Simulation summary

Ge2Hf3 [P4/mbm, no. 127] by r2SCAN => D(E) averaged from about 0.4 eV below to about 0.4 eV above EF 0.571 states/eV per atom
Au2PbP2 [Cmcm], neutral Au vacancy (3-fold site), 30-atom cell by PBEsol => largest displacement of a host atom 1.038 Å
alpha-lithium metagallate(11-20) [R-3m, no. 166], t_film = 4.4 Å by HSE06@PBE => electron affinity 3.2 eV
BaPbF6 [R-3m], neutral F vacancy, under +1.6% of biaxial strain in the (0001) plane, 24-atom cell by PBEsol => average nearest-neighbor outward relaxation at the defect site -0.022 Å, largest displacement of a host atom 0.358 Å
AlN7Sc4Y2 [Imm2, no. 44] by SCAN => theoretical Eg 0.6 eV
diamond-cubic germanium(0 0 1) [Fd-3m, no. 227], H-terminated 4.3 Å slab by PBE => theoretical direct band gap 2.043 eV
boron nitride (BN) [P-6m2, no. 187] by r2SCAN+rVV10 => bulk modulus K 146 GPa [experiment: BN (zinc blende, F-43m): bulk modulus 395 GPa (single crystal, 295 K, x-ray diffraction in diamond anvil cell)]
ordered MgGe0.5Si0.5N2 [P2_1, no. 4] by r2SCAN => me* 0.32 m_0
zinc silicon nitride (ZnSiN2) [R-3m, no. 166], (11-20) surface, t_film = 5.7 Å by PBE => theoretical direct band gap 1.110 eV
PdPtTe2(0 0 1) [C2/m, no. 12], t_film = 6.8 Å by PBE => E_vac − EF 4.5 eV
cubic strontium difluoride(1 1 0), t_film = 10.4 Å by HSE06@PBE => valence band maximum below the vacuum level 8.3 eV [experiment: SrF2 (Fm-3m): ionisation energy 10.96 eV (printed as work function, Fermi energy plus half the gap)]
MoSi2-type HfPd2(1 1 0), t_film = 4.8 Å by PET-OMat-S (machine-learned potential) => γ_surf 1.4 J/m^2
InGaAlP3 [Cm], (010) surface, 8.0 Å film by PBE => theoretical direct band gap 1.605 eV
PbSe2Sn(11-20) [R-3m, no. 166], t_film = 8.5 Å by PBEsol => valence band maximum below the vacuum level 4.6 eV
ordered BeBr0.5Cl1.5 [Cm, no. 8] by r2SCAN+rVV10 (remark: doubtful: it includes the strain energy of another functional's geometry) => energy relative to the composition-weighted average of BeBr2 and BeCl2 in their Ibam forms 2.746 meV per atom
CaF2 [Fm-3m], Se substituting for F, 1 in 16 by SevenNet-l3i5 (machine-learned potential) => substitution energy E_sub 7.3 eV
15R-carborundum, P-on-Si substitution (site 3 of 5), substituted fraction x = 1/20 by PBE (remark: doubtful) => net spin magnetisation per cell 0.101 Bohr magnetons, maximum spin magnetic moment on a single atom 0.001 Bohr magnetons
AlAs5In5P [P1, no. 1] by PBEsol => a 4.235 Å, cell parameter along the b axis 7.324 Å, c-axis length 11.19 Å
Ge2Si4Ta2Ti [C222, no. 21] by PBE => theoretical Eg 0.0 eV
rock-salt silver monochloride(0 0 1), t_film = 13.6 Å by WC (remark: doubtful: it includes the strain energy of another functional's geometry) => γ_surf 0.2 J/m^2
ordered BiSbSe0.5S0.5Te2 [Cm, no. 8], 2D slab, thickness 1 layer by LDA (remark: doubtful) => valence band maximum below the vacuum level 5.9 eV
Y3Sc4GaN8 [Pmmm] by PBEsol => theoretical ε(lowest unoccupied) − ε(highest occupied) 0.082 eV
As2Co2Th [P4/nmm, no. 129] by MACE-MPA-0 (machine-learned potential) => elastic stiffness coefficient c44 73.63 GPa, Poisson's ratio (Voigt–Reuss–Hill average) 0.322, polycrystalline longitudinal elastic wave velocity vl 4.795 km s⁻¹, isotropic aggregate VS 2.459 km s⁻¹, θD from elastic constants 322.8 K
iron dichloride (FeCl2) [R-3m, no. 166], 2D slab, 2-layer-thick film by LDA => E_vac − EF 5.3 eV
ordered CoAs0.5Sb0.5(0 1 0) [Cm, no. 8], t_film = 11.0 Å by PBEsol => average nearest-neighbor distance 2.337 Å, film thickness t from the outermost nuclear positions 9.509 Å, minimum atomic pair distance r_min 2.207 Å
ordered Mg0.5Cd0.5Te(11-20) [R3m, no. 160], t_film = 4.6 Å by r2SCAN => electron affinity 3.1 eV
MgZnO2 [P3m1], (11-20) surface, 9.9 Å film by PBE => electron affinity 3.7 eV
ordered W0.5Mo0.5SeTe [P-6m2, no. 187], neutral W-site vacancy, 24-site supercell by rev-vdW-DF2 => average nearest-neighbor outward relaxation at the defect site 0.022 Å, largest displacement of a host atom 0.080 Å
hcp metallic silver(0001) [P6_3/mmc, no. 194], t_film = 9.4 Å by LDA => D(E) averaged from about 0.2 eV below to about 0.2 eV above EF 0.300 states/eV per atom
MgO2Pb [P4/nmm, no. 129] by PBE => a 3.209 Å, c-axis length 11.94 Å, mass per unit volume 7.118 g cm⁻³, average nearest-neighbor distance 2.195 Å, minimum atomic pair distance r_min 2.047 Å
Mo2Si6W [C222, no. 21], neutral Mo-site vacancy, 36-site supercell, all Δμ = 0 relative to the elemental phases by LDA (remark: doubtful: it includes the strain energy of another functional's geometry) => E_f 3.1 eV
ordered K2LiAs0.5P0.5 [Amm2, no. 38] by LDA => me* 0.18 m_0